Benchmark for ThCl4 (I41/amd)

Density: calculated: DFT (PBE) 4.36 g/cm³; r2SCAN meta-GGA 4.48 g/cm³; r2SCAN+rVV10 4.6 g/cm³ | measured: 4.59 g/cm³ (tetragonal)
Volume: calculated: CHGNet 0.3.0 (machine-learned potential) 29.56 Å³/atom; DFT (PBE) 28.46 Å³/atom; r2SCAN+D3(BJ)-ATM 27.24 Å³/atom; PET-OMat-S (machine-learned potential) 28.48 Å³/atom; MACE-MPA-0 (machine-learned potential) 28.22 Å³/atom; DFT (PBEsol) 26.75 Å³/atom; r2SCAN meta-GGA 27.72 Å³/atom; r2SCAN+rVV10 27.02 Å³/atom; r2SCAN+SOC 27.72 Å³/atom | measured: 26.88 Å³/atom (diffraction)
Formation energy: calculated: r2SCAN+rVV10 -2.575 eV/atom; PET-OMat-S (machine-learned potential) -2.384 eV/atom; DFT (PBEsol) -2.244 eV/atom; DFT (PBE) -2.215 eV/atom; r2SCAN+SOC -2.512 eV/atom; r2SCAN meta-GGA -2.51 eV/atom | measured: -1186.6 kJ/mol, or -2.4597 eV/atom (formation enthalpy, 298.15 K); -1186.2 kJ/mol, or -2.4588 eV/atom (formation enthalpy, 298 K)
Lattice constant c: calculated: r2SCAN meta-GGA 7.601 Å | measured: 7.468 Å (tetragonal); 7.483 Å (tetragonal)
Lattice constant a: calculated: r2SCAN meta-GGA 8.54 Å | measured: 8.473 Å (tetragonal)
Cohesive energy: calculated: DFT (PBE) 4.61 eV/atom; r2SCAN meta-GGA 4.74 eV/atom; r2SCAN+rVV10 4.89 eV/atom | measured: 4.75 eV per atom (heats of formation)